DFT results

Calculations on a sheet of Hf2Se3Te (Pm) (1 layer) with HSE06+D3 yield a computed smallest direct gap of 0.727 eV.

With HSE06 hybrid DFT, we obtain for the (010) facet of monoclinic K2W2O7 (potassium ditungstate) (P21/c) (6.9 Å thick) a computed smallest direct gap of 4.507 eV.

With HISS, we obtain for AgCuO2 (P21/c) a computed smallest direct gap of 1.820 eV.

With HSE06+D3(BJ), we obtain for a nanosheet of monoclinic GaAl2Te3 (C2/m) (thickness of 2 layers) a computed smallest direct gap of 2.334 eV.

With HSEsol, we obtain for a nanosheet of rhombohedral AcFBrI (R3m) (thickness of 2 layers) a computed smallest direct gap of 4.432 eV and a hole mass (harmonic mean over directions) of 0.684 m_e.

With BEEF-vdW, we obtain for NiAs-type MgSe (P63/mmc) a computed smallest direct gap of 2.351 eV. In the lab, MgSe (zinc blende, F-43m) shows a band gap of 4.05 eV (300 K).

Calculations on the (010) facet of monoclinic SrTaF7 (P21/m) (10.8 Å thick) with MS-PBEl yield a computed smallest direct gap of 5.604 eV.

With HSE12, we obtain for monoclinic KNaZnO2 (C2/c) a computed smallest direct gap of 3.854 eV.

With N12-SX, we obtain for the (010) surface of Pb4SnS5 (C2/m) (8.3 Å film) a computed smallest direct gap of 1.919 eV.

Calculations on the (001) facet of monoclinic LaBiO4 (C2/c) (4.1 Å thick) with BLYP yield a computed smallest direct gap of 1.324 eV.

Calculations on trigonal ordered Mg0.25Cd0.25Zn0.5Te (P3m1) with HISS yield a computed smallest direct gap of 2.366 eV.

Calculations on the (100) surface of K2NaTiOF5 (I4mm) (11.7 Å film) with HSE06 hybrid DFT yield a computed smallest direct gap of 5.988 eV.

With HSE12s, we obtain for a sheet of CdBr2 (R-3m) (3 layers) a computed smallest direct gap of 4.371 eV and a hole mass (harmonic mean over directions) of 1.179 m_e.

With GGA-PBEsol, we obtain for the (101) facet of tetragonal RbSrSb (P4/nmm) (9.3 Å thick) a computed smallest direct gap of 1.007 eV.

Calculations on the (100) facet of tetragonal YRhBi2 (P4/nmm) (4.5 Å thick) with HSE06 hybrid DFT (remark: doubtful) yield a computed smallest direct gap of 0.347 eV.

With HSE06 hybrid DFT, we obtain for the (10-10) facet of trigonal CsK2At3 (P-3m1) (9.0 Å thick) a computed smallest direct gap of 3.112 eV.

With r2SCAN meta-GGA, we obtain for the (110) facet of M-yttrium tantalate (C2/c) (14.2 Å thick) a computed smallest direct gap of 4.508 eV. Measurements on bulk YTaO4 (C2/c) find a band gap of 5.0 eV (transmittance).

With HSE06 hybrid DFT, we obtain for the (010) facet of monoclinic MgCd2Te3 (Cc) (6.9 Å thick) a computed smallest direct gap of 2.570 eV.

With GGA-PBEsol, we obtain for the (100) facet of tetragonal ordered In0.2Al0.8Sb (I-4) (19.7 Å thick) a computed smallest direct gap of 0.594 eV.

With DFT-LDA, we obtain for hexagonal ordered InSe0.5S0.5 (P63mc) a computed smallest direct gap of 0.352 eV.

With HSE06 hybrid DFT, we obtain for the (100) facet of orthorhombic TlPbBr3 (Cmcm) (8.7 Å thick) a computed smallest direct gap of 3.683 eV.

With PBEsol+U, we obtain for ZnV2O6 (Amm2) a computed smallest direct gap of 1.975 eV. Measurements on ZnV2O6 (C2/m) find a smallest direct gap of 2.6 eV (powder, diffuse reflectance).

Calculations on a (010) slab of BeZnSe2 (~8 Å thick ({110} of the parent cubic lattice), outermost Se replaced by Te) with HSE06 hybrid DFT yield a computed smallest direct gap of 2.083 eV.

With PBEsol+D3, we obtain for a nanosheet of orthorhombic GaAlS3 (Cmc21) (1L nanosheet) a computed smallest direct gap of 2.947 eV.